DFT results

r²SCAN predicts that Ba substituting for Sr in Sr2PdGa10 (I4/mmm) (1 in 4) has a lattice parameter along the a axis of 4.413 Å, a c-axis length of 26.99 Å, an average distance from the dopant site to its 16 nearest neighbors of 3.438 Å and a lattice volume change on a per-atom basis of 1.349 %. r²SCAN predicts that BaV<sub>2</sub>O<sub>6</sub> (barium metavanadate) (P2<sub>1</sub>/c) has a lattice parameter along the a axis of 4.545 Å, a b of 5.316 Å, a c-axis length of 9.939 Å, a ρ of 4.646 g/cm³, an average nearest-neighbor distance ⟨d<sub>NN</sub>⟩ of 1.829 Å and a β angle of the conventional unit cell of 93.71 °. HSE06 gives P substituting for O (next to 1 Ge and 2 Zr) in Zr2TiGeO8 (Cmmm) (1 in 32) a lattice parameter along the a axis of 6.650 Å, a b of 6.664 Å, a c-axis length of 6.267 Å, an average distance from the dopant site to its 3 nearest neighbors of 2.376 Å and a lattice volume change on a per-atom basis of 2.696 %. PBEsol gives In<sub>3</sub>Ni (P4<sub>2</sub>/mnm) a lattice parameter along the a axis of 6.763 Å, a c-axis length of 7.227 Å, a ρ of 8.100 g/cm³, an average nearest-neighbor distance ⟨d<sub>NN</sub>⟩ of 2.609 Å and a minimum interatomic distance of 2.583 Å. r2SCAN+D3(BJ) predicts that Zn at the Si position in CdI2-type silicon disulfide (1 in 9) has a lattice parameter along the a axis of 3.279 Å, a c-axis length of 5.824 Å, an average distance from the dopant site to its 6 nearest neighbors of 2.419 Å and a lattice volume change on a per-atom basis of 0.179 %. r²SCAN gives Mg2YPd4Sn (R-3m) a lattice parameter along the a axis of 4.672 Å and a c-axis length of 22.56 Å. r²SCAN gives Al<sub>5</sub>NbTi<sub>2</sub> (I4/mmm) a lattice parameter along the a axis of 3.933 Å and a c-axis length of 16.42 Å. r²SCAN gives AgY<sub>2</sub>Se (Cmcm) a lattice parameter along the a axis of 4.033 Å, a b of 23.25 Å, a c-axis length of 4.181 Å, a ρ of 6.177 g/cm³, an average nearest-neighbor distance ⟨d<sub>NN</sub>⟩ of 2.872 Å and a minimum interatomic distance of 2.870 Å. r2SCAN+D3(BJ) predicts that Sb at the Se position (site 5 of 6) in W<sub>3</sub>TaS<sub>2</sub>Se<sub>6</sub> (Pm) (1 in 12) has a lattice parameter along the a axis of 5.753 Å, a b of 3.322 Å, a c-axis length of 12.80 Å, an average distance from the dopant site to its 3 nearest neighbors of 2.747 Å and a lattice volume change on a per-atom basis of 1.163 %. r²SCAN gives ZnSc<sub>2</sub>N (Cmcm) a lattice parameter along the a axis of 3.181 Å, a b of 17.02 Å, a c-axis length of 4.450 Å, a ρ of 4.668 g/cm³, an average nearest-neighbor distance ⟨d<sub>NN</sub>⟩ of 2.313 Å and a minimum interatomic distance of 2.202 Å. r²SCAN predicts that Sc3AuO (I4/mcm) has a lattice parameter along the a axis of 6.122 Å and a c-axis length of 8.855 Å. r²SCAN predicts that C40 titanium disilicide has a lattice parameter along the a axis of 4.705 Å, a c-axis length of 6.562 Å, a ρ of 4.120 g/cm³, an average nearest-neighbor distance ⟨d<sub>NN</sub>⟩ of 2.564 Å and an average nearest-neighbor distance around Si (CN = 10) of 2.658 Å. Experiment gives TiSi2 (Fddd) a density of 4.13 g/cm³ (pycnometry). Experiment gives TiSi2 (P6422) a = 4.71, c = 6.53 Å (film, convergent-beam electron diffraction with pattern matching). r²SCAN predicts that Sn at the In position (next to 1 In and 3 S) in GaIn<sub>3</sub>TeS<sub>3</sub> (Pm) (8.33% Sn) has a lattice parameter along the a axis of 4.579 Å, a b of 4.017 Å, a c-axis length of 10.96 Å, an average distance from the dopant site to its 4 nearest neighbors of 2.611 Å and a lattice volume change on a per-atom basis of -3.679 %. PBEsol predicts that Be at the In position in B1 indium monoselenide (1 in 16) has a lattice parameter along the a axis of 5.796 Å, an average distance from the dopant site to its 6 nearest neighbors of 2.774 Å and a lattice volume change on a per-atom basis of -0.740 %. r²SCAN predicts that Ge at the Si position in SnZn<sub>2</sub>SiAs<sub>4</sub> (I-4) (1 in 4) has a lattice parameter along the a axis of 5.749 Å, a c-axis length of 11.37 Å, an average distance from the dopant site to its 4 nearest neighbors of 2.443 Å and a lattice volume change on a per-atom basis of 0.612 %. r²SCAN gives YH<sub>2</sub>Cl (P6/mmm) a lattice parameter along the a axis of 3.835 Å, a c-axis length of 5.263 Å, a ρ of 3.131 g/cm³, an average nearest-neighbor distance ⟨d<sub>NN</sub>⟩ of 2.318 Å and a minimum interatomic distance of 2.214 Å. r²SCAN predicts that Zn<sub>2</sub>SSe (Cm) has a lattice parameter along the a axis of 6.765 Å, a b of 3.905 Å and a c-axis length of 19.32 Å. PBEsol predicts that Sn at the P position in Ni<sub>2</sub>BaP<sub>2</sub>O<sub>8</sub> (R-3) (1 in 8) (remark: not the ground state) has a lattice parameter along the a axis of 4.813 Å, a c-axis length of 23.45 Å, an average distance from the dopant site to its 4 nearest neighbors of 1.962 Å and a lattice volume change on a per-atom basis of 2.733 %. r²SCAN gives Ag at the Mg position in Al<sub>2</sub>MgBa<sub>2</sub>As<sub>4</sub> (P-1) (1 in 4) a lattice parameter along the a axis of 4.063 Å, a b of 7.520 Å, a c-axis length of 8.272 Å, an average distance from the dopant site to its 4 nearest neighbors of 2.749 Å and a lattice volume change on a per-atom basis of 0.069 %. r²SCAN gives W at the Pt position (site 3 of 3) in AlPt<sub>3</sub> (P4/mbm) (1 in 24) (remark: doubtful: the cells may differ in a second way, such as a distortion that only some of them made, so their differences needn't come from the stated change) a lattice parameter along the a axis of 5.501 Å, a c-axis length of 7.828 Å, an average distance from the dopant site to its 12 nearest neighbors of 2.756 Å and a lattice volume change on a per-atom basis of 0.393 %. r²SCAN predicts that I at the Te position (next to 1 Cd and 3 Hg) in HgCd<sub>3</sub>S<sub>2</sub>Te<sub>2</sub> (R3m) (1 in 8) has a lattice parameter along the a axis of 4.409 Å, a c-axis length of 43.65 Å, an average distance from the dopant site to its 4 nearest neighbors of 3.094 Å and a lattice volume change on a per-atom basis of 1.444 %. HSE06 predicts that La at the Nb position in B-niobium pentoxide (C2/c) (1 in 8) has a lattice parameter along the a axis of 12.90 Å, a b of 4.966 Å, a c-axis length of 5.707 Å, an average distance from the dopant site to its 6 nearest neighbors of 2.403 Å and a lattice volume change on a per-atom basis of 4.229 %. r²SCAN gives Se substituting for S (next to 2 In, 3 Na and 1 Tl) in Na2TlInS4 (P2/m) (1 in 16) a lattice parameter along the a axis of 6.729 Å, a b of 3.882 Å, a c-axis length of 7.045 Å, an average distance from the dopant site to its 6 nearest neighbors of 2.856 Å and a lattice volume change on a per-atom basis of 0.904 %. r²SCAN predicts that CoLaBN (P4/nmm) has a lattice parameter along the a axis of 3.720 Å and a c-axis length of 7.376 Å.